## MgGa2GeN4 (I-42m)
DFT-PBEsol results
volume: 12 Å³/atom

## Ac$_4$SeS$_3$Cl$_4$ (P-43m)
DFT-r2SCAN results
density: 5.676 g/cm³
mean distance to the nearest neighbour: 3.063 Å
lattice constant a: 7.103 Å
mean distance from S to its 4 nearest neighbours: 3.064 Å
mean distance from Se to its 4 nearest neighbours: 3.113 Å

## AlGeTe$_3$ (P-31m)
DFT (LDA) results
hole mass (harmonic mean over directions): 0.300 m_e
shear modulus (Hill average): 16.45 GPa
Young's modulus (Hill average): 41.76 GPa
elastic constant C11: 99.03 GPa
elastic constant C12: 28.05 GPa

## Sr$_2$TlInBr$_5$Cl (P1)
DSH results
calculated band gap: 5.6 eV

## SrPdRhGe2 (I-4m2)
DFT-PBEsol results
lowest optical phonon at the zone centre (negative if imaginary): 114.1 cm⁻¹
resistivity from phonons at 300 K (in the basal plane): 30.12 μΩ cm
resistivity from phonons at 300 K (along c): 27.59 μΩ cm
electron-phonon coupling constant λ: 0.429
electrons' mean free path at 300 K: 5.235 nm

## Ta$_2$MoN$_3$ (R32), +2% strain along the [0001] axis, no transverse cell relaxation
WC results
density of states within about 0.2 eV of the Fermi level: 0.407 states/eV per atom

## zinc hexafluorostannate (ZnSnF$_6$) (P312)
vdW-DF2 results
volume: 14 Å³/atom
expt.: ZnSnF6 (R-3): volume = 13.55 Å³/atom (diffraction)

## Al$_3$As$_2$N (Cmc2$_1$)
DFT-r2SCAN results
hole mass (harmonic mean over directions): 0.521 m_e
shear modulus (Hill average): 59.60 GPa
Young's modulus (Hill average): 150.7 GPa
highest zone-centre vibration of the computed cell: 629.8 cm⁻¹
energy of mixing from AlN and AlAs in the P63mc structure: 154.0 meV/atom
Poisson's ratio (Hill average): 0.264

## TiTa$_5$C$_6$ (P-3m1)
PET-OMat-S (machine-learned potential) results
volume: 11 Å³/atom

## LiInSi2O6 (C222)
DFT-PBEsol results
bulk modulus: 97 GPa

## LuGaAl$_2$S$_6$ (R3m)
DFT-PBEsol results
remark: without LO-TO splitting
top optical phonon: 526 cm-1

## TaRhNiMn (I-4m2)
DFT-HSE06 results
remark: doubtful: it relaxed to a cell whose proportions differ from the given one's by over 8%
volume: 14 Å³/atom

## ZrGeO4 (I41/a), at 15 GPa
rigid-ion Morse (force field) results
volume: 10 Å³/atom
expt.: ZrGeO4 (I41/a) at ambient pressure: volume = 10.41 Å³/atom (diffraction)

## ZrCuGe$_2$ (P4/nmm)
BLYP results
volume: 18 Å³/atom

## Ir$_2$In$_2$B (Immm), pressure: 4.5 GPa
DFT-HSE06 results
lowest optical phonon at the zone centre (negative if imaginary): 84.24 cm⁻¹

## SrCd$_5$ (P6/mmm)
DFT-r2SCAN results
calculated band gap: 0.0 eV

## HgZn$_4$Te$_5$ (R3m), pressure: 1.5 GPa
DFT-PBEsol results
volume: 28 Å³/atom

## KTlInTaSe$_4$ (I222)
DFT-r2SCAN results
highest zone-centre vibration of the computed cell: 275.2 cm⁻¹
energy of mixing from KTl2TaSe4 and KIn2TaSe4 in the I-42m structure: -1.727 meV/atom

## silver gallium telluride (AgGaTe$_2$) (I-42d)
rev-vdW-DF2 results
volume: 31 Å³/atom
expt.: volume = 29.51 Å³/atom (diffraction)

## Nb$_2$V$_3$Al (R-3m), -1.2% equibiaxial strain in (11-20)
DFT-HSE06 results
calculated band gap: 0.0 eV

## CaMnRhAsP (Imm2)
PBEsol+DMFT results
largest lasting moment of a d shell in the paramagnet: 0.647 μB
largest instantaneous moment of a d shell: 2.080 μB
mass enhancement of the quasiparticles: 1.509

## HfZr2TaN4 (P3m1)
DFT-r2SCAN results
resistivity from phonons at 300 K (in the basal plane): 87.26 μΩ cm
resistivity from phonons at 300 K (along c): 15.96 μΩ cm
electron-phonon coupling constant λ: 0.573
electrons' mean free path at 300 K: 4.751 nm

## BaZnGe (P63/mmc)
DFT-r2SCAN results
lattice constant a: 4.424 Å
lattice constant c: 9.781 Å
density: 5.516 g/cm³
mean distance to the nearest neighbour: 2.881 Å
shortest distance from Zn to its first shell of neighbours: 2.554 Å
longest distance from Zn to its first shell of neighbours: 2.554 Å
expt.: a = 4.47, c = 9.62 Å (XRD)

## WNi3Cu2 (P4/mmm), on the lattice of WNi3Zn2
DFT-HSE06 results
density of states within about 0.2 eV of the Fermi level: 0.486 states/eV per atom

## TaCo$_2$Ga (Fm-3m), -3.6% (001) biaxial strain, out-of-plane dimension fixed
v2-sregTM results
calculated band gap: 0.0 eV

## NiPd$_3$Si$_8$ (Pm-3m)
DFT-PBEsol results
volume: 15 Å³/atom

## delta-Pd$_2$Al$_3$
r²SCAN+SOC results
volume: 16 Å³/atom

## TaW4Nb (Cmm2)
DFT-r2SCAN results
energy of formation: 0.0 eV/atom

## In5GaN5As (P3m1)
DFT-r2SCAN results
density: 6.580 g/cm³
mean distance to the nearest neighbour: 2.147 Å
lattice constant a: 3.563 Å
lattice constant c: 18.11 Å
mean distance from the N site to its 4 nearest neighbours: 2.153 Å

## Zr$_3$NbGa$_2$N$_2$ (P3m1), cell parameters taken from Ti$_3$NbGa$_2$N$_2$
HISS results
calculated band gap: 0.0 eV

## platinum (Pt) (Fm-3m), +2.25% (111) biaxial strain, out-of-plane dimension fixed
DFT-PBEsol results
resistivity times mean free path, ρλ (along c): 3.338 10⁻¹⁶ Ω m²
energy relative to the unstrained cell: 27.36 meV/atom
mean in-plane stress, positive in tension: 12.07 GPa

## Mn2GeSe4 (Cmmm)
optB86b-vdW+SOC results
remark: not the ground state
density of states within about 0.2 eV of the Fermi level: 0.395 states/eV per atom
largest spin moment on one atom: 3.967 μB
largest orbital moment on one atom, in size: 0.026 μB